Calculations on zinc-blende SiGe in F-43m with r²SCAN yield a density of 3.927 g/cm³ and a mean distance to the nearest neighbour of 2.400 Å.

Calculations on CoRh in P6̄m2, #187 with GGA-PBEsol yield a density of states within about 0.2 eV of the Fermi level of 1.156 states/eV per atom, a mean Fermi velocity of 3.465 10⁵ m/s, a spin polarisation near the Fermi level of -17.15 % and a largest spin moment on one atom of 1.960 μB.

Calculations on Ba₂O₆TiZr in P4mm, #99 with GGA-PBEsol yield a volume of 13.8 Å³/atom.

Calculations on In3ScN4 in P3m1 with SevenNet-l3i5 (machine-learned potential) yield an elastic constant C44 of 43.08 GPa, a Poisson's ratio (Hill average) of 0.334, a longitudinal speed of sound in a polycrystal of 5.607 km/s, a transverse speed of sound in a polycrystal of 2.800 km/s and an elastic Debye temperature of 373.6 K.

Calculations on matlockite-type CaClF with GGA-PBE yield a lowest optical phonon at the zone centre (negative if imaginary) of 123.3 cm⁻¹.

With HSE06@PBE, we obtain for PbCdSeTe in R3m a computed smallest direct gap of 1.231 eV.

With DFT-LDA, we obtain for MgCdS2 in P3m1 an elastic constant C33 of 95.16 GPa and an elastic constant C44 of 15.69 GPa.

Calculations on AlInO₃ in R3c, #161 (+0.5% (0001) biaxial strain) with SevenNet-l3i5 (machine-learned potential) yield a volume of 10.6 Å³/atom.

Calculations on FeHf₂LiO₆ in Pmm2, #25 (under 8 GPa pressure) with DFT-LDA yield a net moment of 0.49 μB/atom.

With GGA-PBE, we obtain for Ir5CoAl6 in Cmmm a longest distance from Co to its first shell of neighbours of 2.566 Å.

Calculations on BaSi₂ in P6/mmm, #191 with GGA-PBEsol yield a volume of 24.3 Å³/atom. In the lab, it shows a volume of 26.87 Å³/atom (diffraction).

With r²SCAN, we obtain for AsIn₃NP in P3m1, #156 an energy of formation of -0.10 eV/atom.

With GGA-PBEsol, we obtain for WS3 in Pm-3m a volume of 24.9 Å³/atom.

Calculations on ordered AlP₀.₅Sb₀.₅ in P4̄m2, #115 (uniaxial strain ∥ [100]: -2.4%) with HSE yield a computed smallest direct gap of 1.055 eV.

With DFT-LDA, we obtain for CrS₄V in P6̄m2, #187 (under +2.25% shear between [112̄0] and [0001]) a net moment of 0.00 μB/atom.

Calculations on wurtzite ZnSe in P63mc with HSEsol yield a computed band gap of 2.43 eV. As measured, ZnSe (P63mc) has a band gap of 2.8 eV (wurtzite).